Simulation summary

According to r2SCAN, HfNbNi2Si4 (P4mm) has a ρ × λ (worst axis) of 36.5 ×10⁻¹⁶ Ω m² and a transport spin polarization of 28 %.
At the r2SCAN+SOC level, C14H10N2O5Zn (No. 13) shows a spin splitting ΔE_VB of 0.00 meV, a VB spin-splitting coefficient α of 0.00 eV Å, a spin-splitting energy ΔE (CB) of 0.00 meV and a conduction-band spin-splitting coefficient α of 0.00 eV Å.
According to r2SCAN, Zr2Pt2In (No. 136) has a Fermi-level DOS including spin-orbit effects of 0.54 per eV per atom.
At the r2SCAN+SOC level, CsSb(PO4)2 (No. 147) shows a spin splitting ΔE_VB of 0.00 meV, a VB spin-splitting coefficient α of 0.00 eV Å, a spin-splitting energy ΔE (CB) of 0.00 meV and a conduction-band spin-splitting coefficient α of 0.00 eV Å.
At the r2SCAN level, NbPd2 (I4/mmm) shows a bulk modulus B of 209 GPa.
At the r2SCAN level, SrIr2GaSn (No. 129) shows a bulk modulus B of 119 GPa.
At the r2SCAN level, LaCoSiN (No. 129) shows a bulk modulus B of 157 GPa.
At the r2SCAN level, Ba2Au5Ga4 (No. 69) shows a minimum gold–gallium bond distance d_min of 2.59 angstrom and a minimum barium–gold bond distance d_min of 3.57 angstrom.
At the r2SCAN+rVV10 shifted to the HSE06 gap level, Tl2ErBr5 (C2/c) (remark: 4f levels left out) shows a direct absorption onset at α = 1 μm⁻¹ of 4.39 eV, a calculated optical absorption onset relative to E_g of 0.30 eV, a direct absorption onset at α = 10 μm⁻¹ of 4.57 eV, a coefficient of direct absorption for 589 nm light of 0.00 per μm and an ideal PCE at 0.5 μm absorber thickness (direct transitions only) of 0.0 %.
At the r2SCAN level, Mn5Al (No. 65) shows an elastic stiffness constant C44 of 99.9 GPa, an elastic stiffness constant C55 of 106 GPa and an elastic stiffness constant C66 of 97.8 GPa.
According to r2SCAN, Ba2Pd6BiAs (No. 166) has a Ba 5d projected DOS at the Fermi level (states/eV per Ba atom) of 0.36, a Pd 4d projected DOS at the Fermi level (states/eV per Pd atom) of 0.37, a Bi 6s projected DOS at the Fermi level (states/eV per Bi atom) of 0.046, a Bi 6p projected DOS at the Fermi level (states/eV per Bi atom) of 1.01, an As 4s projected DOS at the Fermi level (states/eV per As atom) of 0.067 and an As 4p projected DOS at the Fermi level (states/eV per As atom) of 0.39.
According to r2SCAN, CaScGa (P4/nmm) has a number of electrons in occupied 3d states per Sc atom of 1.7, an occupied Sc 3d band centre relative to E_F of -1.10 eV, a number of electrons in occupied 4s states per Ga atom of 1.4, an occupied Ga 4s band centre relative to E_F of -5.86 eV, a number of electrons in occupied 4p states per Ga atom of 3.4 and an occupied Ga 4p band centre relative to E_F of -1.12 eV.
According to r2SCAN, V4Rh5Zn (No. 123) has a minimum vanadium–rhodium bond distance d_min of 2.56 angstrom and a minimum rhodium–zinc bond distance d_min of 2.64 angstrom.
According to r2SCAN+U, NpAmO3 (No. 62) has a μ_0M_s of 1.48 T.
According to r2SCAN, Er3Ni6Ga2 (No. 229) has a color coordinate L* of 85, a CIE 1976 a* coordinate of -2, a b* (CIELAB color) of 11 and a CIELAB chroma of 11.
At the r2SCAN+rVV10 level, Bi4GeSe7 (No. 164) shows a m_h* (ab plane) of 0.28 mₑ and a hole mass parallel to the c-axis of 0.81 mₑ.
At the r2SCAN level, LaYRhCu (No. 38) shows a mean La Bader volume of 22.9 Å³, a mean Y Bader volume of 17.6 Å³, a mean Rh Bader volume of 27.5 Å³ and a mean Cu Bader volume of 23.3 Å³.
At the r2SCAN level, CaAg2ZnIn (Imm2) shows a 450 nm reflectance of 62 %, a 550 nm reflectance of 78 %, a 633 nm reflectance of 77 % and a 650 nm reflectance of 75 %.
At the r2SCAN+U level, Sr2Cu(PO4)2 (No. 12) shows an abs(C_Q) for Cu of 46.5 MHz, a highest Cu NQR frequency of 23.3 MHz, a V_zz(P) of -2.00 ×10²¹ V/m² and a η_Q(P) of 0.96.
According to r2SCAN, GeB2S4 (No. 66) has a ρ_calc of 3.10 g/cm3.
According to r2SCAN, PdCuZn6 (No. 12) has an ε_2^inter(0.5 eV) of 46, an ε_2^inter(0.75 eV) of 33, an ε_2^inter(1 eV) of 32, an ε_2^inter(1.25 eV) of 32, an ε_2^inter(1.5 eV) of 26 and an ε_2^inter(2 eV) of 18.
According to r2SCAN+rVV10, Cs2TcOBr5 (No. 107) has a ΔE(VB1–VB2) of 0.50 eV.
At the r2SCAN level, TiTa14Nb (No. 65) shows a volume per atom of 18.0 Å³ per atom.
In the lab, Yb2Mn2O7 (Fd-3m) shows a saturation moment per atom of 0.8364 μB (powder, SQUID saturation magnetisation at 5 K). At the r2SCAN+U level, Yb2Mn2O7 (Fd-3m) shows a net magnetization of 0.73 μB per atom.